Simulation summary

crystal, space group, case, measured, method, remark, work function [eV]
AlCu, R-3m, "(10-10) surface, 7.1 Å film", -, AM05, -, 4.1
AgIn, P-6m2, "(11-20) surface, 7.9 Å film", -, DFT (PBEsol), -, 4.1
Mg2Cu3Si, P63/mmc, "(10-10) surface, 12.9 Å film", -, DFT (r2SCAN), -, 4.0
PdAuSn6Bi2, P2, "(001) surface, 5.9 Å film", -, DFT (PBEsol), -, 3.9
HfTiSbP, P63mc, "(11-20) surface, 7.5 Å film", -, DFT (PBE), -, 4.2
TaGeSi, P3212, "(0001) surface, 6.7 Å film", -, DFT (r2SCAN), -, 4.3
trigonal tellurium, P3121, "(0001) surface, 15.9 Å film", Te (P3121): work function 4.95 eV, DFT-LDA, -, 4.6
VRuN, I-4m2, "(100) surface, 6.1 Å film", -, DFT (PBE), -, 4.2
AgAl, -, "(11-20) film, about 9 Å thick, with Sn for the outermost Al", -, PBE+D3(BJ), -, 4.0
Co3Al4, C2/m, "(001) surface, 9.0 Å film", -, DFT (PBE), -, 4.0
Hf3SSe2Te3, Cm, "freestanding sheet, 1 layer", -, PBE+D3(BJ), doubtful, 4.7
CoFe, R-3m, "(11-20) surface, 7.4 Å film", -, DFT (PBEsol), -, 4.2